{"compound": "tetragonal BaTiO3", "space_group": "P4mm", "method": "r2SCAN+D4", "atomic volume [Å^3/atom]": 12.9, "observed": "volume = 12.85 Å³/atom (diffraction)"}
{"compound": "Sc₅Pb₃ intermetallic", "space_group": "P6₃/mcm", "method": "RPBE", "magnetic moment per atom [μB/atom]": 0.00}